Computed values

cristobalite-type BAsO₄ (I-4); PBE; computed smallest direct gap 4.968 eV
rock-salt LiCl, -3% biaxial strain in the (110) plane; PBEsol; computed smallest direct gap 6.431 eV [experimental value: unstrained LiCl (Fm-3m): band gap = 9.4 eV]